Simulation summary

Task: estimate the r2SCAN result for ZrTiN2 (P-6m2) (on the lattice of ZrMoN2) (remark: doubtful; without LO-TO splitting).
Answer: highest zone-center phonon 546 cm-1

Q: What does PBEsol give for YScGaN3 (P3m1) (remark: without LO-TO splitting)?
A: The highest zone-center phonon is 612 cm-1.

Task: estimate the PET-MAD-S 1.6 (machine-learned potential) result for NbRu2Ir (P4/mmm) (remark: without LO-TO splitting).
Answer: highest zone-center phonon 197 cm-1

Q: What does PBEsol give for KMgAs (P4/nmm, #129) (remark: without LO-TO splitting)?
A: The highest zone-center phonon is 295 cm-1.

Q: What does SevenNet-l3i5 (machine-learned potential) give for rock-salt ScN (Fm-3m) (+0.75% biaxial strain in the (001) plane) (remark: without LO-TO splitting)?
A: The highest zone-center phonon is 313 cm-1.
Measurements on ScN (Fm-3m) find a highest zone-centre phonon of 340.7 cm⁻¹ (film, spectroscopic ellipsometry).

Task: estimate the PBEsol result for TiHfCO (P4/mmm, #123) (remark: without LO-TO splitting).
Answer: highest zone-center phonon 582 cm-1

Task: estimate the PBEsol result for Ta2NbN3 (P-6m2) (remark: without LO-TO splitting).
Answer: highest zone-center phonon 629 cm-1

Task: estimate the PBE result for c-boron nitride (-4.5% equibiaxial strain in (001), other strain components zero) (remark: without LO-TO splitting).
Answer: highest zone-center phonon 1182 cm-1
When unstrained BN (zinc blende, F-43m) is measured, the highest zone-centre phonon is 1055 cm⁻¹ (UV Raman).

Q: What does PBEsol give for altaite (lead(II) telluride) (biaxially strained by +1.5% in the (001) plane) (remark: without LO-TO splitting)?
A: The highest zone-center phonon is 46 cm-1.
Experimentally, unstrained PbTe (Fm-3m) has a highest zone-centre phonon of 31.69 cm⁻¹ (300 K, zone-centre TO phonon).

Q: What does PBEsol give for LiI (Fm-3m) (at 2 GPa) (remark: without LO-TO splitting)?
A: The highest zone-center phonon is 204 cm-1.
In the lab, LiI (Fm-3m) shows a highest zone-centre phonon of 144 cm⁻¹ (film, far-infrared transmission).

Task: estimate the MACE-MPA-0 (machine-learned potential) result for RuCuNb2 (P4/mmm) (remark: without LO-TO splitting).
Answer: highest zone-center phonon 176 cm-1

Task: estimate the PET-OMAD-S (machine-learned potential) result for alpha-magnesium hydride (P4₂/mnm, #136) (remark: without LO-TO splitting).
Answer: highest zone-center phonon 1493 cm-1

Task: estimate the PBEsol result for LuCu₂Si₂ (I4/mmm, #139) (remark: without LO-TO splitting).
Answer: highest zone-center phonon 488 cm-1

Q: What does EAM (force field) give for fluorite-type purple gold (biaxially strained by +0.8% in the (110) plane) (remark: without LO-TO splitting)?
A: The highest zone-center phonon is 223 cm-1.

Task: estimate the PBEsol result for IrCu (Pmmn, #59) (remark: without LO-TO splitting).
Answer: highest zone-center phonon 228 cm-1

Q: What does PBEsol give for hexagonal-diamond germanium (P6₃/mmc, #194) (remark: without LO-TO splitting)?
A: The highest zone-center phonon is 286 cm-1.
As measured, Ge (P63/mmc) has a highest zone-centre phonon of 299 cm⁻¹ (4-layer polytype, powder, Raman).